First-principles data

formula	symmetry	functional	result	measured
Br7SY3	P3m1	r²SCAN+rVV10	formation enthalpy -2.15 eV atom⁻¹	-
technetium(III) iodide	Pmmn	DFT-r2SCAN	formation enthalpy -0.19 eV atom⁻¹	-
caesium nickel chloride	Pm-3m	DFT-PBE	volume per atom 24.3 A^3/atom	CsNiCl3 (P63/mmc): volume = 25.93 Å³/atom (100 K, diffraction)
CuF14Na2V2	P2_1/c	r²SCAN+U+rVV10	volume per atom 15.2 A^3/atom	-